[PBEsol] GeSi4 in I-4m2, #119, arsenic incorporated on the silicon sublattice (As_Si) (site 4 of 5), 12.5% As doping: calculated maximum gap around the Fermi energy = 0.289 eV, calculated highest occupied to lowest unoccupied eigenvalue gap = 0.000 eV; vs expt.: Si0.8Ge0.2 (alloy, amorphous): optical gap = 1.62 eV (film, hydrogenated (a-Si1-xGex:H), glow discharge)
[PET-MAD-S 1.6 (machine-learned potential)] Na2RaAs2 in I4/mmm, #139, silicon incorporated on the arsenic sublattice (Si_As), substitution level 1/18: substitution energy = 1.82 eV
[PBEsol] palmierite-type Sr3V2O8, sodium incorporated on the strontium sublattice (Na_Sr) (10-fold site), substitution level 1/6 (remark: doubtful: the moment doesn't fit the electron count, so bands are partly filled on this k-mesh): M_tot per cell = 0.839 Bohr magnetons, largest local spin magnetic moment μ_spin = 0.106 Bohr magnetons
[BEEF-vdW] La8AgSn2 in C2/m, #12, (100) facet, 9.4 Å thick layer (remark: doubtful: it includes the strain energy of another functional's geometry): surface formation energy = 0.92 J/m2
[SCAN] AgSbS2 in P2/c, (001) surface, 5.4 Å film (remark: doubtful: it includes the strain energy of another functional's geometry): surface formation energy = 0.22 J/m2
[r2SCAN] Ho2SbO2 in I4/mmm, #139: magnetic moment per atom = 1.56 Bohr magnetons per atom
[PBEsol] fergusonite LaNbO4, arsenic incorporated on the niobium sublattice (As_Nb), substitution level 1/4: calculated maximum gap around the Fermi energy = 4.165 eV, calculated highest occupied to lowest unoccupied eigenvalue gap = 4.165 eV; vs expt.: undoped LaNbO4 (monoclinic fergusonite, C2/c): band gap = 4.35 eV (powder, UV-vis diffuse reflectance)
[r2SCAN] MgCr2Te4 in Fd-3m, #227, neutral missing chromium atom (V_Cr), 28 atoms/cell: calculated highest occupied to lowest unoccupied eigenvalue gap = 0.000 eV
[r2SCAN] Fe3Ni in Pm-3n, #223, platinum incorporated on the nickel sublattice (Pt_Ni), 12.5% Pt doping: D(E) averaged from about 0.4 eV below to about 0.4 eV above E_F = 0.587 states/eV per atom, DOS spin polarization near E_F = -56.02 %, M_tot per cell = 72.68 Bohr magnetons, largest local spin magnetic moment μ_spin = 2.865 Bohr magnetons
[LDA (VWN)] Mg2NiBr6 in C2/m, #12, two-dimensional structure, layer count 2: largest local spin magnetic moment μ_spin = 1.358 Bohr magnetons
[r2SCAN] Sc3S4 in P-1, #2, chlorine incorporated on the sulfur sublattice (Cl_S) (4-fold site), substitution level 1/16: length of lattice vector a = 3.675 Å, lattice constant b = 6.377 Å, c-axis length = 6.396 Å, mean dopant-site bond length (CN = 4) = 2.685 Å, relative change in mean atomic volume = -0.129 %
[r2SCAN] TlCl in Fm-3m, #225, magnesium incorporated on the thallium sublattice (Mg_Tl), substitution level 1/16: substitution energy = -0.46 eV